Computed values

| Formula | Symmetry | System | Theory | Volume [Å^3/atom] | experimental value |
|---|---|---|---|---|---|
| Ag2BiGaSe4 | P1 | Cm order | DFT-PBEsol | 21.7 | - |
| GeF2O3S2 | P3121 | - | r2SCAN+D3(BJ) | 17.6 | - |
| Ga3AlBN5 | No. 160 | - | BEEF-vdW | 10.5 | - |
| NiPd7B4 | Cm | -2.4% uniaxial strain along [001] | PET-MAD-S 1.6 (machine-learned potential) | 12.2 | - |
| La2Cu2AlGa5 | No. 38 | - | DFT-PBEsol | 18.7 | - |
| NbMoCr2N2 | P4mm | -0.5% biaxial strain in the (001) plane | DFT-PBEsol | 10.5 | - |
| NdNiO2 | No. 123 | - | CHGNet 0.3.0 (machine-learned potential) | 12.6 | volume = 12.61 Å³/atom (diffraction) |
| Ti12CO3N2 | No. 35 | pressurized to 2.5 GPa | MACE-MPA-0 (machine-learned potential) | 12.3 | - |